Calculated properties

We ran HSE06 hybrid DFT on CsSbO2 in C2/c and found that its theoretical least direct gap is 3.47 eV.

When Li₃SbSe₃ in R3c is calculated with HSE06 hybrid DFT, the theoretical least direct gap is 2.91 eV.

When Tl₂OF₂ in Pnma is calculated with HSE06 hybrid DFT, the theoretical least direct gap is 2.42 eV.

When CsNaH2 in P3121 is calculated with HSE06 hybrid DFT, the theoretical least direct gap is 4.14 eV.

When Li₂CaBeN₂ in Pnnm is calculated with r2SCAN meta-GGA, the theoretical least direct gap is 3.00 eV.

When Cd3TeO6 in P21/c is calculated with HSE06 hybrid DFT, the theoretical least direct gap is 2.44 eV.

We ran HSE06 hybrid DFT on PN₂H (phospham) in P2₁2₁2₁ and found that its theoretical least direct gap is 6.28 eV.

We ran r2SCAN+U on MnTiO₄ in Pmmm and found that its theoretical least direct gap is 0.79 eV.

Experiment gives LiMgBi (F-43m) a band gap of 0.4 eV (antifluorite type). When half-Heusler LiMgBi is calculated with HSEsol, the theoretical least direct gap is 1.13 eV, the theoretical band gap with spin-orbit coupling is 0.49 eV, the density is 5.25 g/cm³ and the energy above competing phases is -66 meV/atom.

We ran HSE06 hybrid DFT on ordered Bi₂Te₀.₅Se₂.₅ in Pm and found that its theoretical least direct gap is 0.63 eV.

We ran r2SCAN meta-GGA on Cs2UOCl4 in P4/mmm and found that its theoretical least direct gap is 1.00 eV.

Experimentally, SiC (3C, F-43m) has a smallest direct gap of 6.0 eV (298 K). When SiC in Pbca is calculated with HSE06 hybrid DFT, the theoretical least direct gap is 3.93 eV.

When K2NiF4-type Cs2CdCl4 in I4/mmm is calculated with HSEsol, the theoretical least direct gap is 5.05 eV, the density is 3.77 g/cm³ and the energy above competing phases is -6 meV/atom.

We ran r2SCAN+U on Rb₃Fe₂O₅ in Cm and found that its theoretical least direct gap is 0.69 eV.

We ran HSE06 hybrid DFT on CrO(OH) in Pmn21 and found that its theoretical least direct gap is 4.57 eV.

When KSnF₃ (potassium trifluorostannate(II)) in R3c is calculated with PBE0, the theoretical least direct gap is 6.04 eV, the density is 3.29 g/cm³ and the energy above competing phases is 30 meV/atom.

When LiCu2TaSe4 in P-42m is calculated with HSE06 hybrid DFT, the theoretical least direct gap is 2.82 eV, the density is 5.06 g/cm³ and the energy above competing phases is -7 meV/atom.

When LiCd₂AlS₄ in P-42m is calculated with HSEsol, the theoretical least direct gap is 3.26 eV, the density is 3.69 g/cm³ and the energy above competing phases is 14 meV/atom.

When Li₃MoO₄(O₂) in Cmc2₁ is calculated with r2SCAN meta-GGA, the theoretical least direct gap is 1.22 eV.

We ran HSE06 hybrid DFT on Li₈Sb₂O₈(O₂) in P-1 and found that its theoretical least direct gap is 5.07 eV.

When BaLa₂Cl₈ in C2/m is calculated with HSE06 hybrid DFT, the theoretical least direct gap is 5.60 eV.

As measured, Ba2ZnS3 (Pnma) has a band gap of 3.18 eV (powder, optical absorption spectrum). As measured, Ba2ZnS3 (orthorhombic, Pnma) has a density of 4.52 g/cm³ (calculated from lattice parameters). We ran HSEsol on Ba₂ZnS₃ in Cmcm and found that its theoretical least direct gap is 3.02 eV, its density is 4.27 g/cm³ and its energy above competing phases is 72 meV/atom.

We ran HSE06+D3 on BeIF in Cmc2₁ and found that its theoretical least direct gap is 6.13 eV, its density is 3.88 g/cm³ and its energy above competing phases is 28 meV/atom.

When RbHgF2 in I4/mmm is calculated with HSE06 hybrid DFT, the theoretical least direct gap is 3.43 eV.

We ran HSE06 hybrid DFT on PtS2 in P63mc and found that its theoretical least direct gap is 1.83 eV.

When ReOCl₄ in I4 is calculated with r2SCAN+rVV10, the theoretical least direct gap is 1.02 eV.

When K2MgSbI in Pmmn is calculated with HSE06 hybrid DFT, the theoretical least direct gap is 1.58 eV.

We ran HSE06 hybrid DFT on KTl2BiF6 in Fm-3m and found that its theoretical least direct gap is 4.61 eV.

We ran r2SCAN+U on Li₂FeCl₅ in C2/c and found that its theoretical least direct gap is 2.18 eV.

We ran r2SCAN+U on MnCrO₂(OH)₂ in Cc and found that its theoretical least direct gap is 1.20 eV.

We ran HSE06 hybrid DFT on SrCaO2 in R-3m and found that its theoretical least direct gap is 5.18 eV.

We ran HSE06 hybrid DFT on MnCrO4 in P21/c and found that its theoretical least direct gap is 1.86 eV and its density is 5.14 g/cm³.